Computed values

| crystal | symmetry | case | functional | remark | work function φ [eV] | experiment |
|---|---|---|---|---|---|---|
| (110) B2 AlNi surface | Pm-3m, No. 221 | 16.4 Å film | optB88-vdW | - | 5.01 | work function = 4.8 eV (single crystal, (110) face) |
| (100) PdPtSi surface | I-4m2, No. 119 | 6.1 Å film | PW91 | - | 4.87 | - |
| (11-20) ZrHfC2 surface | R-3m, No. 166 | 9.9 Å film | DFT (LDA) | - | 3.34 | - |
| (0001) Pt2Si3 surface | P63/mmc, No. 194 | 18.2 Å film | DFT-PBE | - | 4.32 | - |
| hcp Y | P63/mmc | (10-10) surface, 9.3 Å film | DFT (LDA) | - | 3.56 | Y (P63/mmc): work function = 3.1 eV (photoelectric measurement) |
| MoWO6 | Amm2, No. 38 | nanosheet, 2 layers | rVV10 | doubtful | 8.76 | - |
| (100) MnP-type PtSi surface | - | 11.2 Å film | DFT (LDA) | - | 5.21 | PtSi (Pnma): work function = 5.4 eV (300 K) |
| InPd2Sb | - | film with its surfaces parallel to the (100) planes, about 8 Å thick (on the ordered crystal's own axes) | DFT-PBE | - | 4.41 | - |